DFT results

| formula | symmetry | case | method | result | measured |
|---|---|---|---|---|---|
| Ba2HfMoO6 | Fm-3m, No. 225 | - | r2SCAN | length of lattice vector a 8.243 Å | - |
| BaZrO3 | I4/mcm, No. 140 | zirconium-site hafnium (Hf_Zr), substitution level 1/8 | r2SCAN | length of lattice vector a 5.941 Å; c lattice constant 8.405 Å; mean dopant-site bond length (CN = 6) 2.091 Å; lattice volume change on a per-atom basis -0.229 % | - |
| K3NiO2 | P42/mnm | - | r2SCAN | length of lattice vector a 6.048 Å; c lattice constant 6.902 Å | - |
| IrRhIn2 | Fm-3m, No. 225 | iridium-site cobalt (Co_Ir), substitution level 1/8 | r2SCAN | length of lattice vector a 6.422 Å; mean dopant-site bond length (CN = 8) 2.755 Å; lattice volume change on a per-atom basis -0.390 % | - |
| InGaS2 | C2/c, No. 15 | - | r2SCAN | length of lattice vector a 9.923 Å; length of lattice vector b 8.234 Å; c lattice constant 5.992 Å; D_calc 4.153 g/cm³; average nearest-neighbor distance 2.450 Å; ∠(a, c) of the conventional cell 125.7 ° | - |
| WC-type HfS | P-6m2 | O substituting for S, 1 in 18 | r2SCAN | length of lattice vector a 3.375 Å; c lattice constant 3.418 Å; mean dopant-site bond length (CN = 6) 2.510 Å; lattice volume change on a per-atom basis -1.546 % | - |
| ScInGa2N4 | C2/m, No. 12 | - | r2SCAN | length of lattice vector a 10.31 Å; length of lattice vector b 3.134 Å; c lattice constant 5.372 Å | - |
| CdCN2 | R-3m, No. 166 | - | HSE06 | length of lattice vector a 3.570 Å; c lattice constant 14.49 Å | a = 3.532, c = 14.555 Å (diffraction) |
| Sr2Pd4ZnP3 | C222, No. 21 | palladium-site gold (Au_Pd) (site 1 of 3), substitution level 1/12 | r2SCAN | length of lattice vector a 6.077 Å; length of lattice vector b 6.083 Å; c lattice constant 9.945 Å; mean dopant-site bond length (CN = 4) 2.583 Å; lattice volume change on a per-atom basis 0.853 % | - |
| Cd2HgS2Te | I-4m2, No. 119 | cadmium-site indium (In_Cd), substitution level 1/10 | r2SCAN | length of lattice vector a 4.367 Å; c lattice constant 18.20 Å; lattice volume change on a per-atom basis 1.047 % | - |
| CsCl-type OsSi | - | - | r2SCAN | length of lattice vector a 2.936 Å | a = 2.963 Å (CsCl type) |
| InSb | P3m1, No. 156 | indium-site scandium (Sc_In), substitution level 1/18 | r2SCAN | length of lattice vector a 4.626 Å; c lattice constant 7.609 Å; mean dopant-site bond length (CN = 4) 2.842 Å; lattice volume change on a per-atom basis 0.159 % | - |